First-principles data

ordered In0.25Ga0.75P (space group P3m1) by r2SCAN -> bulk modulus K 81 GPa
HfSe2 (space group P21/c), under biaxial strain of -1% in the (100) plane by PET-OMAD-S (machine-learned potential) -> atomic volume 21.9 Å3/atom
Ag3Cu2NiSb2 (space group Amm2) by PBE (remark: doubtful: it relaxed to a cell whose proportions differ from the given one's by over 8%) -> atomic volume 17.9 Å3/atom
SrAgSF (space group P4/nmm), uniaxial strain ∥ [001]: -3.6% by WC -> calculated lowest direct band-gap energy E_dir 1.211 eV
InAgO (space group P4/mmm) by r2SCAN+rVV10 -> C44 5.97 GPa
B6N5P (space group Cm), under biaxial strain of +0.8% in the (001) plane by LDA (remark: doubtful) -> density of states within about 0.4 eV of the Fermi energy 0.100 states/eV per atom
CuH (space group P63mc) by PBE -> crystallographic density Dx 6.592 g cm⁻³, mean distance to the closest neighbouring atom 1.741 Å, unit-cell edge length a 2.864 Å, unit-cell edge length c 4.578 Å, mean distance d_avg of the 4 nearest atoms from the H site 1.742 Å; vs measured: density 6.38 g/cm³ (wurtzite (B4)), a = 2.893, c = 4.614 Å (wurtzite)
Ca2TiCoO6 (space group P4/mmm) by PBEsol -> crystallographic density Dx 4.436 g cm⁻³, mean distance to the closest neighbouring atom 2.012 Å, unit-cell edge length a 5.285 Å, unit-cell edge length c 3.792 Å, mean distance d_avg of the 6 nearest atoms from the Co site 1.851 Å
SnZnO2 (space group P4mm), pressurized to 4.5 GPa by GLLB-SC (remark: doubtful) -> harmonic mean of the directional hole effective masses 0.630 m0
rock-salt NaBr by PBEsol -> atomic volume 26.0 Å3/atom; vs measured: volume 26.65 Å³/atom (305 K, diffraction)
Ti2CS2 (space group I4/mmm), +1.12% shear deformation between [110] and [001] by LDA -> calculated bandgap energy 0.00 eV
rutile SnO2 (space group P42/mnm) by PBE+D3(BJ) -> atomic volume 12.6 Å3/atom; vs measured: volume 11.91 Å³/atom (diffraction)
ordered Hg0.25Zn0.75Se (space group Cm) by Stillinger-Weber (force field) -> atomic volume 24.0 Å3/atom
Mg2ZnPAs (space group P3m1) by PET-OMAD-S (machine-learned potential) -> C44 26.43 GPa
In6WO12 (space group R-3) by HSE06@PBE -> calculated lowest direct band-gap energy E_dir 3.652 eV
Mg3SnO (space group Pm-3m) by PBEsol -> shear modulus (VRH average) 49.79 GPa, aggregate Young's modulus Y (VRH) 122.3 GPa, C11 134.4 GPa, C12 45.42 GPa, C44 53.66 GPa